Simulation summary

With PBE+D3(BJ), we obtain for germanium substituting for gallium (GeGa) (site 3 of 3) in InGa3S4 [P3m1, #156] (8.33% Ge-doped) an a-axis length of 3.673 angstrom, a unit cell dimension c of 15.56 angstrom, an average bond length at the dopant site (4 nearest neighbors) of 2.462 angstrom and an atomic volume change ΔΩ/Ω_0 of 0.682 %.

Calculations on arsenic substituting for selenium (AsSe) in Zn2SSe [R3m, #160] (sublattice concentration 1/7) with DFT (PBE) yield an a-axis length of 3.931 angstrom, a unit cell dimension c of 19.50 angstrom, an average bond length at the dopant site (4 nearest neighbors) of 2.411 angstrom and an atomic volume change ΔΩ/Ω_0 of -0.193 %.

Calculations on boron substituting for carbon (BC) (site 2 of 2) in Si2CGe [P3m1, #156] (25% B-doped) with DFT (PBEsol) yield an a-axis length of 3.440 angstrom, a unit cell dimension c of 11.95 angstrom, an average bond length at the dopant site (4 nearest neighbors) of 2.020 angstrom and an atomic volume change ΔΩ/Ω_0 of 2.442 %.

Calculations on hafnium substituting for barium (HfBa) in BaMg2Zn2Si3 [P-4m2, #115] (sublattice concentration 1/4) with DFT (PBEsol) yield an a-axis length of 4.369 angstrom, a unit cell dimension c of 8.158 angstrom, an average bond length at the dopant site (16 nearest neighbors) of 3.270 angstrom and an atomic volume change ΔΩ/Ω_0 of -3.736 %.

In experiments on unstrained Zr3Ag (P4/mmm), a = 4.566, c = 3.986 Å (diffraction). Calculations on Zr3Ag [P4/mmm, #123] (-1% biaxial strain in the (001) plane) with DFT (PBEsol) yield an a-axis length of 4.301 angstrom and a unit cell dimension c of 4.403 angstrom.

With DFT (PBEsol), we obtain for N substituting for O (4-fold site) in RhAlO3 [P63/mmc] (16.7% N) an a-axis length of 3.110 angstrom, a unit cell dimension c of 11.86 angstrom, an average bond length at the dopant site (4 nearest neighbors) of 2.013 angstrom and an atomic volume change ΔΩ/Ω_0 of 0.552 %.

Calculations on silicon substituting for aluminum (SiAl) in cubic AlAs (sublattice concentration 1/27) with DFT (PBE) yield an a-axis length of 5.729 angstrom, an average bond length at the dopant site (4 nearest neighbors) of 2.439 angstrom and an atomic volume change ΔΩ/Ω_0 of -0.393 %.

With DFT (PBEsol), we obtain for Bi substituting for Ge in FeNi2Ge [P4/mmm] (25% Bi) (remark: not the ground state) an a-axis length of 3.609 angstrom, a unit cell dimension c of 3.625 angstrom, an average bond length at the dopant site (12 nearest neighbors) of 2.633 angstrom and an atomic volume change ΔΩ/Ω_0 of 5.645 %.

Calculations on In3AlN4 [Pm] with r2SCAN meta-GGA yield an a-axis length of 5.552 angstrom, a b lattice parameter of 3.417 angstrom and a unit cell dimension c of 5.969 angstrom.

Calculations on a sheet of ZrPtS2Se2 with r2SCAN meta-GGA yield an a-axis length of 3.679 angstrom, a b lattice parameter of 6.112 angstrom and a z_max − z_min of the atomic positions of 3.115 angstrom.

Calculations on tantalum substituting for hafnium (TaHf) in hafnon (HfSiO4) (sublattice concentration 1/6) with DFT (PBE) yield an a-axis length of 6.627 angstrom, a unit cell dimension c of 5.988 angstrom, an average bond length at the dopant site (8 nearest neighbors) of 2.180 angstrom and an atomic volume change ΔΩ/Ω_0 of -0.102 %.

With DFT (PBE), we obtain for AgCuNiSn [F-43m] an a-axis length of 6.269 angstrom, a crystallographic density D_x of 9.405 g/cm^3, a mean nearest-neighbour (NN) spacing of 2.715 angstrom and a closest atom–atom distance of 2.715 angstrom.

In experiments on LiNbO3 (R3c), a = 5.147, c = 13.856 Å (stoichiometric, hexagonal axes) and the density is 4.64 g/cm³ (trigonal 3m, single crystal). With DFT (PBEsol), we obtain for ferroelectric LiNbO3 [R3c] an a-axis length of 5.133 angstrom, a unit cell dimension c of 13.81 angstrom, a crystallographic density D_x of 4.673 g/cm^3, a mean nearest-neighbour (NN) spacing of 1.917 angstrom and an average distance from Nb to its 6 nearest neighbors of 1.997 angstrom.

With DFT (PBEsol), we obtain for chlorine substituting for oxygen (ClO) in delafossite CuInO2 (sublattice concentration 1/14) an a-axis length of 3.339 angstrom, a unit cell dimension c of 17.60 angstrom, an average distance from the impurity site to its closest neighbour of 2.024 angstrom and an atomic volume change ΔΩ/Ω_0 of 4.657 %.

With DFT (PBEsol), we obtain for Be3CdO4 [Pm, #6] an a-axis length of 4.562 angstrom, a b lattice parameter of 2.819 angstrom and a unit cell dimension c of 5.893 angstrom.

Calculations on FeAl2O4 [I41/amd, #141] with DFT (PBEsol) yield an a-axis length of 5.748 angstrom and a unit cell dimension c of 8.127 angstrom.